Within r2SCAN meta-GGA, the (101) surface of ErB2C2 (P4/mbm) is found to have a work function of 3.0 eV.
SrAg4Si2(010) (Cmmm) was studied in r2SCAN meta-GGA, where its work function equals 3.6 eV.
Within r2SCAN meta-GGA, Fe5Co6Al(100) (I4/mmm) is found to have a work function of 4.9 eV.
Within r2SCANh, LuGaO3 (P63cm) (remark: without LO-TO splitting) is found to have a highest zone-center phonon frequency of 733 cm-1.
Within an optimally tuned hybrid with spin-orbit coupling, Zn3Hf2O7 (Cmc21) is found to have a calculated band gap of 5.0 eV.
The (221) surface of L12 Cu3Ag (Pm-3m) was studied in r2SCAN meta-GGA, where its surface energy equals 1.4 J/m2.
Within r2SCAN meta-GGA, kesterite Cu2BeSnSe4 is found to have a lattice thermal conductivity along a at 300 K by the Boltzmann equation in r2SCAN of 6.20 W/(m K), a lattice thermal conductivity along b at 300 K by the Boltzmann equation in r2SCAN of 6.20 W/(m K), a lattice thermal conductivity along c at 300 K by the Boltzmann equation in r2SCAN of 6.37 W/(m K), a free path beyond which half of the heat is carried at 300 K by the Boltzmann equation in r2SCAN of 108.4 nm, a mean lattice thermal conductivity with one isotope of each element at 300 K by the Boltzmann equation in r2SCAN of 6.34 W/(m K) and a share of the heat-carrying phonons' scattering that is by four-phonon collisions at 300 K by the Boltzmann equation in r2SCAN of 14.3 %.
BaLaSn (I4/mmm) was studied in r2SCAN meta-GGA, where its bulk modulus equals 30 GPa.
Nd5Th3P8 (R-3m) was studied in r2SCAN meta-GGA, where its plasma energy in r2SCAN equals 4.22 eV, its resistivity at 300 K of a square wire 8 nm wide in r2SCAN equals 45.8 μΩ cm, its phonon-limited resistivity at 77 K by Ziman's formula in r2SCAN equals 2.22 μΩ cm, its Drude lifetime of the electrons at 300 K in r2SCAN equals 16.4 fs, its rise of the phonon-limited resistivity with temperature at 300 K in r2SCAN equals 0.378 % per K and its ratio of the highest to the lowest resistivity by direction equals 1.03.
Ag2MnGeSe4 (I-4) was studied in r2SCAN, for one domain at 0 K, where its size of the longitudinal piezoelectric coefficient d along c equals 0.0 pC/N.
Fe3Al2B2 (Cmmm) was studied in r2SCAN, for the best-conducting or the mean polarisation (remark: above a zero of ε1 at 1.66 eV that is too damped to count), where its energy of the lowest plasmon for the best-conducting or the mean polarisation equals 22.07 eV.
Within r2SCAN meta-GGA, Pt7Sb (Fm-3m) is found to have a shear modulus of 33 GPa and a Young's modulus of 94 GPa.
HfVO4 (P2/c) (temperature: 300) was studied in Boltzmann equation in the hybrid HSE06, where its mean width of the phonons, as a share of their frequency, at 300 K by the Boltzmann equation in HSE06 equals 1.97 % and its share of the lattice thermal conductivity that is tunnelling between modes at 300 K by the Boltzmann equation in HSE06 equals 5.55 %.
Within r2SCAN meta-GGA, Ca7Tl3N2 (Cmmm) is found to have a volume of 24 Å³/atom. Experimentally, it has a volume of 24.67 Å³/atom (diffraction).
Hg2CdTe3 (Cc) was studied in r2SCAN meta-GGA, where its calculated band gap equals 0.0 eV.
Within r2SCAN+rVV10, caesium nitrate(102) (Pmmn) is found to have a surface energy of 0.3 J/m2.
Within r2SCAN meta-GGA, BiIn2O5 (C2/c) is found to have a volume of 14 Å³/atom.
Ca3Ir2O9 (R-3c) was studied in HSE06 hybrid DFT, where its calculated least direct gap equals 2.08 eV and its calculated band gap with spin-orbit coupling equals 1.78 eV.
Within Boltzmann equation in r2SCAN, Ba3Ta4O12 (Im-3m) (remark: without scattering by electrons; metallic, and in good metals electrons carry most of the heat; the lattice part leaves out scattering by electrons, so may be too high) is found to have a ratio of the best direction's lattice thermal conductivity to the worst's at 300 K by the Boltzmann equation in r2SCAN of 1.00, a lattice thermal conductivity in r2SCAN at 300 K in the worst direction of 12.46 W/(m K) and a mean lattice thermal conductivity at 300 K by the Boltzmann equation in r2SCAN of 12.46 W/(m K).
UIrSi (Pnma) was studied in r2SCAN meta-GGA, where its formation energy equals -0.9 eV/atom.
strontium pyrotantalate (Fd-3m) (temperature: 300, mass of: Sr, mass: 40.1) was studied in Boltzmann equation in the hybrid HSE06, with Sr's mass set to 40.1, where its mean lattice thermal conductivity at 300 K by the Boltzmann equation in HSE06, with one element's mass changed equals 4.64 W/(m K), its lattice thermal conductivity in its best direction at 300 K by the Boltzmann equation in HSE06, with one element's mass changed equals 4.64 W/(m K), its lattice thermal conductivity in its worst direction at 300 K by the Boltzmann equation in HSE06, with one element's mass changed equals 4.64 W/(m K), its ratio of the best direction's lattice thermal conductivity to the worst's at 300 K by the Boltzmann equation in HSE06, with one element's mass changed equals 1.00, its mean lattice thermal conductivity with one isotope of each element at 300 K by the Boltzmann equation in HSE06, with one element's mass changed equals 4.65 W/(m K) and its mean width of the phonons, as a share of their frequency, at 300 K by the Boltzmann equation in HSE06, with one element's mass changed equals 2.70 %.
KSn4Te5 (C2/m) was studied in r2SCAN+rVV10, where its volume equals 33 Å³/atom.
Y3CuGeSe7 (P63) was studied in AMSET without the carriers' screening of phonons (r2SCAN's bands fitted to HSE06's, with spin-orbit coupling), where its mobility of electrons at 900 K by AMSET equals 8 cm²/(V s), its peak power factor with electrons at 900 K by AMSET equals 5.2 μW/(cm K²), its Seebeck coefficient with 10¹⁹ electrons per cm³ at 900 K by AMSET equals -411 μV/K, its peak figure of merit with electrons at 900 K for an assumed lattice equals 0.40, its mobility of electrons at 900 K by AMSET along the second-best axis equals 5 cm²/(V s) and its rate at which polar phonons scatter electrons in the pure crystal at 900 K equals 304.8 per ps.
W2FeB2 (Immm) was studied in r2SCAN meta-GGA, where its shear modulus equals 200 GPa and its Young's modulus equals 495 GPa.